| compound | symmetry | case | method | remark | result | measured |
|---|---|---|---|---|---|---|
| EuAgTeF | No. 129 | - | SevenNet-0 (machine-learned potential) | - | ΔEf -1.91 eV/atom | - |
| MoPt2-type VPt2 | - | - | BEEF-vdW | - | atomic volume 14.9 A^3/atom | volume 14.39 Å³/atom (diffraction) |
| Pt4AuZn3 | No. 139 | - | rev-vdW-DF2 | - | electronic density of states near the Fermi level (within about 0.2 eV) 0.306 states/eV per atom | - |
| Mg3ZnSTe3 | No. 160 | - | DFT-r2SCAN | - | calculated density 3.901 g/cm3; mean NN distance 2.614 Å; lattice parameter a 4.357 Å; ⟨d⟩ from the Mg site to its 4 NNs 2.684 Å | - |
| SnTeS4 | No. 10 | sheared by +1.5% between the [100] and [010] axes | GLLB-SC | - | computed bandgap 1.40 eV | - |
| krypton difluoride | No. 136 | pressure: 4 GPa | HSE06+BSE | - | electron–hole binding energy of the lowest direct excitonic state 3.639 eV | - |
| ZrTaNi2Au2Al2 | P3m1 | - | DFT-PBEsol | - | computed bandgap 0.00 eV | - |
| Ni3PdAu4Bi8 | No. 164 | - | PET-OMat-S (machine-learned potential) | - | K0 76 GPa | - |
| Sc4Hf2TlIn | No. 123 | (001) biaxial strain, ε = +1.5% | PET-OMAD-S (machine-learned potential) | - | atomic volume 22.4 A^3/atom | - |
| AlGa4NP4 | R3m | on the lattice of AlGa4NAs4 | DFT-HSE06 | - | computed min. direct gap 0.596 eV | - |
| CSi7 | No. 115 | ε_[110] = +1.5%, uniaxial | DFT-PBEsol | - | computed bandgap 0.00 eV | - |
| CaMgGa2Al | I-4m2 | - | MACE-MPA-0 (machine-learned potential) | without LO-TO splitting | highest Γ-point phonon frequency 247 cm^-1 | - |
| YIr2P2 | No. 129 | - | DFT-r2SCAN | - | lattice parameter a 4.110 Å; cell length c 9.521 Å; calculated density 11.05 g/cm3; mean NN distance 2.505 Å | - |
| BaSrZrTiO6 | No. 216 | uniaxial [001] strain of +4.5%, laterally clamped | rigid-ion Morse (force field) | - | strain energy 19.39 meV atom⁻¹; applied uniaxial stress (σ > 0 for tension) 9.319 GPa | - |
| Lu6UO12 | R-3 | - | DFT-PBEsol | - | computed bandgap 1.71 eV | - |
| WCoPt2 | No. 139 | FM ordering | DFT-PBEsol | - | spin polarization near the Fermi level -26.21 %; maximum atom-resolved spin moment 0.552 μB | - |
| Pb2Hg2S3Te | No. 38 | - | PET-MAD-S 1.6 (machine-learned potential) | - | lowest zone-center optical phonon frequency (negative if imaginary) -34.65 cm^-1 | - |
| AgSbSeS | No. 160 | - | DFT-r2SCAN | - | ΔEf -0.21 eV/atom | - |
| BaSrInSbO6 | No. 216 | with the lattice vectors of BaSrNiSbO6 | DFT-HSE06 | - | computed min. direct gap 4.344 eV | - |
| PbGe4SiN8 | No. 82 | - | DFT-HSE06 | - | lattice parameter a 6.881 Å; cell length c 6.962 Å; calculated density 6.427 g/cm3; mean NN distance 1.815 Å; shortest Ge nearest-neighbour distance 1.800 Å; longest Ge bond length in the first coordination shell 1.910 Å | - |
| Hf2ZrNi4As4 | No. 121 | - | DFT-PBEsol | doubtful | electron effective mass 0.57 m₀ | - |
| BaCrMoO6 | No. 8 | - | MACE-MPA-0 (machine-learned potential) | doubtful: it relaxed to a cell whose proportions differ from the given one's by over 8% | Hill shear modulus 11.32 GPa; Hill Young's modulus EH 31.53 GPa; ν (Hill average) 0.393; aggregate compressional wave velocity VP 4.258 km s⁻¹; transverse acoustic velocity vT in polycrystalline form 1.790 km s⁻¹; ΘD (elastic) 222.3 K | - |
| rock-salt NbC | Fm-3m | - | DFT-r2SCAN | - | atomic volume 11.4 A^3/atom | volume 11.16 Å³/atom (diffraction) |
| Ba2Nb5O9 | P4/mmm | +1% biaxial strain in the (001) plane | DFT-r2SCAN | - | atomic volume 13.6 A^3/atom | unstrained Ba2Nb5O9 (P4/mmm): volume 13.29 Å³/atom (diffraction) |